DFT results

PBE0@PBE gives a (11-20) slab of CdZnTe2 (R3m) (6.8 Å film) a theoretical VBM–CBM gap of 2.96 eV.
PBE predicts that InGaSbAs (Pm) has a crystallographic density Dx of 5.290 g/cm3, an average nearest-neighbour interatomic distance of 2.632 Å, a unit-cell edge length a of 7.601 Å, a lattice constant b of 4.387 Å, a c of 14.57 Å and a β (conventional cell) of 99.91 °.
PBE gives a (010) slab of Zn5SSe3Te (Imm2) (8.0 Å film) a VBM depth below vacuum of 5.16 eV.
PBEsol gives ZnGeAs2 (R3m) an average volume per atom of 22.6 Å³ per atom. In the lab, ZnGeAs2 (I-42d) shows a volume of 22.40 Å³/atom (diffraction).
r2SCAN+rVV10 gives a (110) slab of B2 CoGa (10.2 Å film) a density of states within about 0.2 eV of the Fermi energy of 0.622 states/eV per atom.
PBEsol+D3(BJ) predicts that Zn4Te3Se (P-43m) has an average volume per atom of 26.5 Å³ per atom.
PET-MAD-S 1.6 (machine-learned potential) gives a neutral Te vacancy in trigonal Te (P3_121) (27-atom cell, from the pure elements) a formation energy of 0.97 eV. Experiment gives Te (P3121) a vacancy formation energy of 0.8 eV (single crystal, approximate, from quenched-in acceptor concentration attributed to vacancies, quenching).
LDA gives a neutral Sn vacancy (site 1 of 2) in Ag3Cu3Sn2 (Pmm2) (under -0.75% of biaxial strain in the (100) plane (on the ordered crystal's own axes), 32-atom cell) a density of states within about 0.4 eV of the Fermi energy of 0.283 states/eV per atom.
HSE06@PBE predicts that alpha-LiGaO2 has a theoretical widest gap in the density of states around EF of 5.791 eV and a theoretical HOMO-LUMO gap of 5.791 eV. Experimentally, LiGaO2 (Pna21) has a band gap of 5.2 eV.
LDA predicts that a neutral As antisite on the Ga site (next to 4 As) in Ga2AlPAs2 (P3m1) (24-atom cell) has a theoretical HOMO-LUMO gap of 0.000 eV.
PBEsol predicts that SrMn2As2 (P-3m1) (remark: not the ground state) has a unit-cell edge length a of 3.948 Å and a c of 7.262 Å.
PBEsol predicts that Co3Fe2Ni (Pmm2) has an average volume per atom of 10.7 Å³ per atom.
PBE gives the (10-10) surface of 4H-SiC (P63mc) (8.0 Å film, hydrogen-capped) a theoretical VBM–CBM gap of 2.75 eV. In experiments on bulk SiC (4H, P63mc), the band gap is 3.26 eV (below 5 K).
PET-MAD-S 1.6 (machine-learned potential) predicts that a neutral native S interstitial in HfSSe (P-6m2) (24-atom cell, from the pure elements) (remark: doubtful: it includes the strain energy of another functional's geometry) has a formation energy of 0.57 eV.
PET-MAD-S 1.6 (machine-learned potential) predicts that NbWMo2 (Cmm2) has an average volume per atom of 16.3 Å³ per atom.
r2SCAN+D3(BJ) predicts that a sheet of SbAsI6 (R3) (1 layer) has a VBM depth below vacuum of 6.23 eV.